crystal	symmetry	case	functional	result	experimental value
WRuN	P4/nmm	-	r2SCAN meta-GGA	density of states within about 0.2 eV of the Fermi energy 0.672 states/eV per atom; polarization-averaged intraband plasma energy 5.912 eV; in-plane Drude plasma frequency 6.791 eV; Drude plasma energy ħω_p along the c axis 3.555 eV; directionally averaged resistivity–mean free path product 7.470 10⁻¹⁶ Ω m²; ρ0λ within the basal plane 5.795 10⁻¹⁶ Ω m²	-
rock-salt tantalum(IV) carbide	-	-	r2SCAN meta-GGA	density of states within about 0.2 eV of the Fermi energy 0.299 states/eV per atom; avg. Fermi velocity vF 10.20 10⁵ m/s; polarization-averaged intraband plasma energy 8.435 eV; directionally averaged resistivity–mean free path product 7.005 10⁻¹⁶ Ω m²	plasma energy = 7.9 eV (fit to optical phase data)
MoCu2Al	F-43m	-	AM05	density of states within about 0.2 eV of the Fermi energy 1.142 states/eV per atom; avg. Fermi velocity vF 1.990 10⁵ m/s; maximum spin magnetic moment on a single atom 0.004 μ_B	-
IrCuAl2	P-6m2	-	DFT-LDA	density of states within about 0.2 eV of the Fermi energy 0.543 states/eV per atom	-
WSi	Pm-3m	-	DFT (PBEsol)	density of states within about 0.2 eV of the Fermi energy 1.073 states/eV per atom; avg. Fermi velocity vF 4.612 10⁵ m/s; G_VRH 63.69 GPa; modulus of elasticity (Hill average) 176.1 GPa; c11 293.3 GPa; c12 227.8 GPa	-
Zr2TiN	P63/mmc	on the lattice of Zr2InN	TPSS	density of states within about 0.2 eV of the Fermi energy 0.927 states/eV per atom	-
MgAg2Cd	Fm-3m	-	DFT (PBEsol)	density of states within about 0.2 eV of the Fermi energy 0.262 states/eV per atom; avg. Fermi velocity vF 13.76 10⁵ m/s; G_VRH 24.82 GPa; modulus of elasticity (Hill average) 67.96 GPa; c11 93.86 GPa; c12 82.79 GPa	-
yttrium hexaboride	Pm-3m	-	DFT (PBE)	density of states within about 0.2 eV of the Fermi energy 0.122 states/eV per atom	-
bcc elemental tantalum	-	pressure: 4.5 GPa	r2SCAN meta-GGA	density of states within about 0.2 eV of the Fermi energy 1.224 states/eV per atom; avg. Fermi velocity vF 6.352 10⁵ m/s; polarization-averaged intraband plasma energy 9.091 eV; directionally averaged resistivity–mean free path product 4.224 10⁻¹⁶ Ω m²	Ta (Im-3m) at ambient pressure: plasma energy = 7.2 eV (295 K, Drude fit)
B2 ScRu	-	(001)-plane biaxial strain: +1%, cell clamped out of plane	PBEsol+SOC	density of states within about 0.2 eV of the Fermi energy 0.940 states/eV per atom; avg. Fermi velocity vF 5.042 10⁵ m/s	-
rutile-type iridium(IV) oxide	-	(001)-plane biaxial strain: +1.6%	PW91	density of states within about 0.2 eV of the Fermi energy 0.498 states/eV per atom	-
MoSiC2	P-4m2	-	DFT-LDA	density of states within about 0.2 eV of the Fermi energy 0.693 states/eV per atom; avg. Fermi velocity vF 3.752 10⁵ m/s	-
CdCuSi	P6_3/mmc	-	DFT-LDA	density of states within about 0.2 eV of the Fermi energy 0.390 states/eV per atom	-
delafossite PtCoO2	-	-	DFT (PBEsol)	density of states within about 0.2 eV of the Fermi energy 0.169 states/eV per atom; avg. Fermi velocity vF 6.324 10⁵ m/s; polarization-averaged intraband plasma energy 4.598 eV; in-plane Drude plasma frequency 5.630 eV; directionally averaged resistivity–mean free path product 21.56 10⁻¹⁶ Ω m²; ρ0λ within the basal plane 14.38 10⁻¹⁶ Ω m²	-
magnesium diboride	P6/mmm	with the lattice vectors of LuB2	DFT-LDA	density of states within about 0.2 eV of the Fermi energy 0.250 states/eV per atom; avg. Fermi velocity vF 8.087 10⁵ m/s	-
TiAgPt2	P-6m2	with the lattice vectors of TiAgAl2	r2SCAN meta-GGA	density of states within about 0.2 eV of the Fermi energy 0.562 states/eV per atom; avg. Fermi velocity vF 5.867 10⁵ m/s; spin polarization near the Fermi level 8.44 %; maximum spin magnetic moment on a single atom 0.605 μ_B	-